Simulation summary

With PET-OMAD-S (machine-learned potential), we obtain for Mg2Cd [Fm-3m, no. 225] an average volume per atom of 25 Å³/atom.
Calculations on MgHg3S2Te2 [P3m1, no. 156] with PBE+D3(BJ) yield a B0 of 49 GPa.
With r2SCAN, we obtain for tin [P6_3/mmc, no. 194] an average volume per atom of 35 Å³/atom. In the lab, Sn (I41/amd) shows a volume of 27.05 Å³/atom (diffraction).
With PBEsol, we obtain for Sn2GeSiO8 [Cmmm, no. 65] (+0.75% [010] uniaxial strain) (remark: doubtful: the differences between the cells may be largely numerical noise or rounding) an electron effective mass of 0.22 m_e.
Calculations on CuAuSn8 [C222] with PET-OMat-S (machine-learned potential) yield a lowest zone-center optical phonon frequency (negative if imaginary) of 36.30 cm⁻¹.
With PBE+D3(BJ), we obtain for VW2NbS8 [P3m1, no. 156] a total magnetic moment per atom of 0.1 μB per atom.
Calculations on cobalt monogermanide [R-3m, no. 166] ((11-20)-plane biaxial strain: +0.5%) with PBE yield a total magnetic moment per atom of 0.1 μB per atom.
With SevenNet-0 (machine-learned potential), we obtain for SnSiGe2 [Pm] (-1.5% biaxial strain in the (100) plane) an E(ε) − E(0) of 2.342 meV/atom and a mean in-plane normal stress in the tension-positive convention of -0.997 GPa.
With RPBE, we obtain for LaInSc2O6 [R3, no. 146] a directionally averaged hole effective mass (harmonic mean) of 2.578 m_e.
With PBEsol, we obtain for Th2Al [I4/mcm, no. 140] (remark: without LO-TO splitting) a top zone-centre optical mode of 288 cm⁻¹.
Calculations on InGa5P6 [Cm] with PBE yield an average volume per atom of 22 Å³/atom.
Calculations on LaAg2 [P6/mmm] with r2SCAN yield a lowest zone-center optical phonon frequency (negative if imaginary) of 73.42 cm⁻¹.
With PBEsol, we obtain for NbRu [P4/mmm, no. 123] (at 5 GPa) an average band velocity magnitude at EF of 4.751 10⁵ m/s.
Calculations on fcc nickel with SCAN yield a N(E) within ~0.2 eV of EF of 1.174 states/eV per atom, an average band velocity magnitude at EF of 3.649 10⁵ m/s, a spin polarization ratio near the Fermi energy of -76.30 %, a G_VRH of 122.8 GPa, a VRH Young's modulus of 317.1 GPa and an elastic constant C11 of 346.6 GPa. Experimentally, Ni (Fm-3m) has a shear modulus of 77 GPa, a Young's modulus of 207 GPa and a C11 of 245 GPa (fcc).
Calculations on MnGa2SiO6 [P-6m2, no. 187] with PET-OMat-S (machine-learned potential) yield an average volume per atom of 11 Å³/atom.
With PBEsol, we obtain for cadmium ferrite [I4_1/amd, no. 141] ((001)-plane biaxial strain: +2%) a maximum site-projected spin moment of 3.713 μB, an E(ε) − E(0) of 3.060 meV/atom and a mean in-plane normal stress in the tension-positive convention of 2.272 GPa.
With vdW-DF-cx, we obtain for HgSnSeTe [P4/mmm, no. 123] (with the lattice vectors of PbSnSeTe) a N(E) within ~0.2 eV of EF of 0.315 states/eV per atom and an average band velocity magnitude at EF of 6.008 10⁵ m/s.
Calculations on Ba2BiTaO6 [R-3, no. 148] ((0001)-plane biaxial strain: -0.8%) with PBEsol yield an electron effective mass of 0.48 m_e.
Calculations on titanium disilicide [Fm-3m, no. 225] with PBE (remark: without LO-TO splitting) yield a top zone-centre optical mode of 294 cm⁻¹.
With MEAM (force field), we obtain for CoCu [R-3m, no. 166] a B0 of 197 GPa.
Calculations on K2ZrWO6 [P4/mmm, no. 123] (under +4.5% shear between [110] and [001]) with r2SCAN yield a N(E) within ~0.2 eV of EF of 0.088 states/eV per atom, an E(ε) − E(0) of 6.819 meV/atom and a shearing stress of 3.639 GPa.
With r2SCAN, we obtain for A-type Y2O3 [P-3m1] a calculated Eg^dir of 5.306 eV. As measured, Y2O3 (cubic, Ia-3) has a band gap of 5.6 eV.
Calculations on AgNiGe2O6 [C2/c, no. 15] with PBE+U yield an average volume per atom of 12 Å³/atom.
Calculations on Na2Ga2S3Se [Pm] with PET-MAD-S 1.6 (machine-learned potential) (remark: doubtful: it relaxed to a cell whose proportions differ from the given one's by over 8%; without LO-TO splitting) yield a top zone-centre optical mode of 497 cm⁻¹.